DFT results

According to GW (G0W0 from HSE06), KCrO2F3 (Pmm2, #25) has a theoretical band-gap energy of 4.8 eV.

When Cu2GeS3 (Cc) is measured, the band gap is 1.59 eV (exciton photoluminescence). According to HSE, Cu2GeS3 (P31, #144) has a theoretical band-gap energy of 1.1 eV.

According to r²SCAN, NaAgZn2F6 (Fm-3m, #225) has a theoretical band-gap energy of 2.7 eV.

According to HSE, RbAcCdTe3 (Cmcm, #63) has a theoretical band-gap energy of 2.4 eV.

At the HSE level, Li2HfSe2S (Immm, #71) shows a theoretical band-gap energy of 1.6 eV.

According to HSE, Lu11Ag9F42 (P-6, #174) has a theoretical band-gap energy of 4.7 eV.

At the HSE level, VBO4 (I-4) shows a theoretical band-gap energy of 4.5 eV.

According to HSE, PtScF6 (P-1, #2) has a theoretical band-gap energy of 2.9 eV.

At the r2SCAN+U level, CsCuFeF6 (C2/m, #12) shows a theoretical band-gap energy of 1.1 eV.

According to r2SCAN+U, K2WMoO6 (C2/m) has a theoretical band-gap energy of 0.5 eV.

At the GGA-PBE level, TiMnNi2Ga2 (P63/mmc, #194) shows a theoretical band-gap energy of 0.0 eV.

According to r2SCAN+rVV10, GaAlTe2 (Cm, #8) has a theoretical band-gap energy of 1.4 eV.

At the r²SCAN level, Ca2Fe2O5 (Pmc21, #26) shows a theoretical band-gap energy of 1.4 eV.

When BaMgF4 (Cmc21) is measured, the optical gap is 9.5 eV (absorption onset from transmission and excitation spectra). At the GW (G0W0 from r2SCAN) level, BaMgF4 (Cmc21, #36) shows a theoretical band-gap energy of 11.6 eV.

At the r²SCAN level, La2NiO3F2 (Cccm) shows a theoretical band-gap energy of 2.1 eV.

At the G0W0 with spin-orbit coupling level, cubic perovskite RbHgF3 (Pm-3m, #221) shows a theoretical band-gap energy of 3.3 eV.

At the HSE level, CsRb2Bi (Fm-3m, #225) shows a theoretical band-gap energy of 0.8 eV.

According to HSE, terlinguaite (Hg2OCl) has a theoretical band-gap energy of 2.8 eV.

According to HSE, GaRhI6 (F222, #22) has a theoretical band-gap energy of 1.7 eV.

At the r2SCAN+U level, FeSn(BO3)2 (R-3, #148) shows a theoretical band-gap energy of 2.5 eV.

According to HSE, KLa2CuTe6 (C2/c) has a theoretical band-gap energy of 0.3 eV.

At the r2SCAN+rVV10 level, AgMnTe2 (Fd-3m, #227) shows a theoretical band-gap energy of 0.0 eV.

At the optB86b-vdW level, RhO(OH) (Pmn21, #31) (ISPIN = 1) shows a theoretical band-gap energy of 1.0 eV.

At the r²SCAN level, TlTaF6 (R-3, #148) shows a theoretical band-gap energy of 5.5 eV.

At the GGA-PBEsol level, Zr10Fe10Si10H9 (P-4, #81) shows a theoretical band-gap energy of 0.0 eV.

At the HSE level, KPtAs (P21/c, #14) shows a theoretical band-gap energy of 0.0 eV.

At the r2SCAN+rVV10 level, MnNbS3 (R32, #155) shows a theoretical band-gap energy of 0.2 eV.

According to r2SCAN+rVV10, HfTi2O6 (P42/mnm, #136) has a theoretical band-gap energy of 2.6 eV.

According to r2SCAN+U+rVV10, WCl4 (Fdd2, #43) has a theoretical band-gap energy of 1.4 eV.

At the GGA-PBEsol level, Li5TlS4 (P-3m1, #164) shows a theoretical band-gap energy of 0.5 eV.

According to HSE, K2AgPdF5 (P4/mmm) has a theoretical band-gap energy of 1.7 eV.

According to r²SCAN, Sr3WO6 (P21/c, #14) has a theoretical band-gap energy of 3.5 eV.